Calculations on In3B2P2As3 (R3m) with r2SCAN meta-GGA yield a density of 5.083 g/cm³, a mean distance to the nearest neighbour of 2.281 Å, a lattice constant a of 3.892 Å, a lattice constant c of 48.78 Å and a mean distance from the B site to its 4 nearest neighbours of 2.252 Å.
Calculations on ordered SrZr0.5Ti0.5O3 (Fm-3m, no. 225) with GGA-PBE yield a density of 5.118 g/cm³, a mean distance to the nearest neighbour of 2.160 Å, a lattice constant a of 8.105 Å and a mean distance from the Sr site to its 5 nearest neighbours of 2.866 Å.
With GGA-PBEsol, we obtain for Co2MnGe (Fm-3m) a density of 8.953 g/cm³, a mean distance to the nearest neighbour of 2.454 Å, a lattice constant a of 5.668 Å and a mean distance from the Mn site to its 8 nearest neighbours of 2.454 Å. Measurements on it find a = 5.75 Å (polycrystal, X-ray diffraction).
With GGA-PBE, we obtain for BiAu3 (Pmmn, no. 59) a density of 15.49 g/cm³, a mean distance to the nearest neighbour of 2.918 Å, a lattice constant a of 4.639 Å, a lattice constant b of 5.951 Å, a lattice constant c of 6.213 Å and a mean distance from the Bi site to its 12 nearest neighbours of 3.241 Å.
With PBE+D3(BJ), we obtain for ordered In0.5Ga0.5S0.5Te0.25Se0.25 (P3m1, no. 156) a density of 4.995 g/cm³ and a mean distance to the nearest neighbour of 2.566 Å.
Calculations on ScCuO2 (P-6m2, no. 187) with GGA-PBE yield a density of 4.671 g/cm³, a mean distance to the nearest neighbour of 2.120 Å, a lattice constant a of 3.672 Å, a lattice constant c of 4.277 Å and a mean distance from the Sc site to its 4 nearest neighbours of 2.125 Å.
With GGA-PBEsol, we obtain for In3PSb2 (P3m1, no. 156) a density of 5.450 g/cm³, a mean distance to the nearest neighbour of 2.682 Å, a lattice constant a of 4.458 Å, a lattice constant c of 10.95 Å and a mean distance from the P site to its 4 nearest neighbours of 2.638 Å.
With GGA-PBE, we obtain for fluorite-type MgF2 a density of 3.302 g/cm³, a mean distance to the nearest neighbour of 2.167 Å, a lattice constant a of 5.004 Å and a mean distance from the Mg site to its 8 nearest neighbours of 2.167 Å. Experiment gives MgF2 (tetragonal, P42/mnm) a density of 3.13 g/cm³.
With PBE+D3(BJ), we obtain for Cu2SbBr (P3m1) a density of 5.849 g/cm³, a mean distance to the nearest neighbour of 2.457 Å, a lattice constant a of 4.008 Å, a lattice constant c of 20.13 Å and a mean distance from the Sb site to its first shell of neighbours of 2.569 Å.
With rev-vdW-DF2, we obtain for NiIBr (R3m, no. 160) a density of 5.637 g/cm³, a mean distance to the nearest neighbour of 2.619 Å, a lattice constant a of 3.798 Å, a lattice constant c of 18.78 Å and a mean distance from the I site to its 3 nearest neighbours of 2.678 Å.
Calculations on WPb2O5 (C2/m, no. 12) with r2SCAN meta-GGA yield a density of 7.977 g/cm³, a mean distance to the nearest neighbour of 1.979 Å, a lattice constant a of 14.28 Å, a lattice constant b of 5.834 Å, a lattice constant c of 7.382 Å and a β of the conventional cell of 113.3 °. As measured, it has a = 14.213, b = 5.801, c = 7.348 Å (single crystal, 297 K, single-crystal X-ray diffraction, on the paper's own axes).
With GGA-PBEsol, we obtain for LiF (Fm-3m, no. 225) a density of 2.695 g/cm³, a mean distance to the nearest neighbour of 1.999 Å, a lattice constant a of 3.999 Å and a mean distance from the Li site to its 6 nearest neighbours of 1.999 Å. Measurements on LiF (Fm-3m) find a density of 2.64 g/cm³ (NaCl type) and a = 4.02 Å (X-ray diffraction).